DFT results

| crystal | space group | system | theory | computed band gap Eg [eV] | lab value |
|---|---|---|---|---|---|
| AlN | F-43m | +4.5% uniaxial strain along [001] | DD-RSH-CAM | 5.24 | unstrained AlN (zinc blende, F-43m): band gap = 5.34 eV (indirect) |
| monoclinic NaAgFeBr4 | #10 | - | HSE06 | 3.74 | - |
| orthorhombic ordered MgSn0.5Ge0.5N2 | #31 | -1.5% axial strain in the [100] direction | HSE06 | 2.81 | - |
| monoclinic Lu4Te3SeS3 | #5 | - | AK13 | 1.88 | - |
| orthorhombic CsRbPdCl4 | #47 | - | HSE06 | 3.37 | - |
| 2H-WSe2 | - | pressurized to 1.5 GPa | rev-vdW-DF2 | 0.84 | WSe2 (layer-type, P63/mmc) at ambient pressure: band gap = 1.2 eV |
| TiCuAu | I4mm | - | HSE06 | 0.00 | - |
| tetragonal MgLiCuSnS4 | #82 | ε_biax = +2% in the (001) plane | HSE06 | 2.19 | - |
| tetragonal Ti2TaZrN4 | #139 | - | BLYP | 0.00 | - |
| tetragonal Li2AgBiS4 | #121 | - | DD-RSH-CAM | 1.50 | - |
| tetragonal YSc4 | #139 | - | PBEsol+U | 0.00 | - |
| orthorhombic Cu2SiS3 | #44 | ε_biax = -0.75% in the (010) plane | r2SCAN+rVV10 | 0.47 | unstrained Cu2SiS3 (phase not stated): band gap = 2.56 eV |
| tetragonal FrNa2AsS4 | #121 | ε_biax = +2.25% in the (100) plane | r2SCANh | 3.18 | - |
| tetragonal WRuCu2 | #139 | - | WC | 0.00 | - |
| orthorhombic Pd3Cu5 | #65 | +0.8% axial strain in the [001] direction | LDA | 0.00 | - |
| tetragonal AgCuMgSiTe4 | #82 | - | PBEsol | 0.61 | - |
| α-Sr2VO4 | #139 | ε_biax = +2% in the (001) plane | PBEsol+DMFT | 0.00 | Sr2VO4 (I4/mmm): band gap = 0.2 eV (film, optical conductivity) |
| HgSc4As4S | R3m | - | HSE06 | 2.18 | - |
| Sn2Ge7Si | Cm | - | r2SCAN+SOC | 0.00 | - |
| Ta2Si | P-3m1 | -2% biaxial strain in the (10-10) plane | PBEsol | 0.00 | unstrained Ta2Si (I4/mcm): band gap = 0 eV (metallic, no gap) |
| rhombohedral Hf2V3Co | #166 | +2% axial strain in the [11-20] direction | HSEsol | 0.00 | - |
| monoclinic SrPd2Sn2 | #12 | - | HSEsol | 0.00 | - |
| tetragonal Pd5CdP | #123 | lattice parameters set to Pd5GaP values | HSE06 | 0.00 | - |
| orthorhombic ordered Mg0.75Cd0.25S | #65 | - | HSE06 | 2.53 | - |